Simulation summary

With PET-OMAD-S+D3(BJ) (machine-learned potential), we obtain for rhombohedral CuF₃ (space group R3̄c) (-2.4% (101̄0) biaxial strain) a volume of 11.1 Å³/atom.
Calculations on orthorhombic CoMo₃ (space group Immm) with DFT-PBEsol yield a volume of 14.2 Å³/atom.
Calculations on monoclinic Sn₂GePb₅ (space group Pm) (+4.5% (001) biaxial strain) with DFT (r2SCAN) yield a volume of 40.0 Å³/atom.
Calculations on geversite (PtSb₂) (-1.5% (001) biaxial strain) with SevenNet-0 (machine-learned potential) yield a volume of 23.3 Å³/atom. When unstrained PtSb2 (Pa-3) is measured, the volume is 22.28 Å³/atom (diffraction).
With DFT (LDA), we obtain for orthorhombic Hf₃ZrCN₃ (space group Pmmm) a volume of 11.5 Å³/atom.
With DFT-PBEsol, we obtain for tetragonal BaAu₂P₄ (space group I4/mmm) a volume of 21.2 Å³/atom. Experimentally, BaAu2P4 (Fddd) has a volume of 22.54 Å³/atom (293 K, diffraction).
With SCAN, we obtain for tetragonal LuRh₂PtB (space group P4/mmm) a volume of 14.3 Å³/atom.
Calculations on monoclinic In₃AlN₃Sb (space group Cm) with MS-B86bl yield a volume of 18.0 Å³/atom.